DFT results

formula & symmetry & system & theory & remark & result & observed \\
\hline
Co1 Li6 Sn2 & P-62m & - & DFT (LDA) & doubtful & density of electronic states g(E) within roughly 0.2 eV on either side of the Fermi level 0.634 states/eV per atom & - \\
Hg1 S1 Se1 Zn1 & Pmm2 & - & DFT (LDA) & doubtful: the gap is so narrow that the bands may be crossed or inverted & calculated band gap 0.03 eV & - \\
ZnSe & P4/nmm & -3% biaxial strain in the (001) plane & PBEsol+D3(BJ)-ATM & without LO-TO splitting & maximum zone-center phonon frequency (no LO-TO splitting) 261 cm^-1 & unstrained ZnSe (zinc blende, F-43m): highest zone-centre phonon = 205 cm⁻¹ (powder, 300 K, Raman scattering) \\
GaAl6As7 & I-4m2 & - & PET-OMat-S+D3(BJ) (machine-learned potential) & - & Voigt–Reuss–Hill shear modulus 39.74 GPa; Hill-averaged Young's modulus 100.7 GPa; elastic constant C$_{11}$ 133.5 GPa; elastic constant C$_{12}$ 29.01 GPa; elastic constant C$_{13}$ 54.34 GPa; elastic constant C$_{33}$ 107.4 GPa & - \\
Hf1 O8 Ti3 & C2/m & - & GFN1-xTB (tight binding) & - & average volume per atom 9.7 Å³/atom & - \\
In1 O3 Sc1 & P3m1 & +1.2% equibiaxial strain in (11-20) & vdW-DF-cx & - & electron band mass 0.34 m_0 & - \\
Ta5NbN6 & Cm & - & PET-OMAD-S (machine-learned potential) & - & average volume per atom 11.3 Å³/atom & - \\
Al3 As2 P1 & Cm & - & PBE+D3 & doubtful: it includes the strain energy of another functional's geometry & energy relative to the Imm2 ordering 2.068 meV/atom & - \\
Nb$_{2}$CAs MAX phase & - & -1.5% equibiaxial strain in (0001) & MACE-MPA-0 (machine-learned potential) & - & ΔE vs. the undeformed cell 5.394 meV/atom; average of the two in-plane principal stresses (tension taken as positive) -3.937 GPa & - \\
Hf1 Si4 Ti1 & F222 & - & SCAN & - & density of electronic states g(E) within roughly 0.2 eV on either side of the Fermi level 0.327 states/eV per atom & - \\
AlAs & Cmcm & - & DFT-PBEsol & - & D$_{calc}$ 4.681 g/cc; average nearest-neighbor distance ⟨d$_{NN}$⟩ 2.618 Å; lattice constant a 5.236 Å; unit-cell parameter b 5.264 Å; lattice constant c 5.246 Å; smallest separation between any aluminum atom and another atom 2.618 Å & AlAs (zincblende, F-43m): density = 3.76 g/cm³ (calculated from lattice parameter) \\
Al1 N2 Sc1 & Cm & +1.5% [001] uniaxial strain & DFT-r2SCAN & - & electron band mass 1.18 m_0 & - \\
Hf2 O9 Sn1 Sr3 & P-3m1 & - & MACE-MPA-0 (machine-learned potential) & - & E$_{f}$ -3.14 eV per atom & - \\
Cd1 Te2 Zn1 & R3m & - & HSE06@PBE & - & calculated band gap 1.31 eV & - \\
Se6 Sn1 Ti1 Zr1 & - & nanosheet, biaxial in-plane strain ε = -1.2% & DFT-PBE & - & calculated lowest direct bandgap 0.446 eV & - \\
Fe1 Ni1 & Pm-3m & - & MACE-MPA-0 (machine-learned potential) & - & average volume per atom 11.7 Å³/atom & Fe1 Ni1 (P4/mmm): volume = 11.49 Å³/atom (diffraction) \\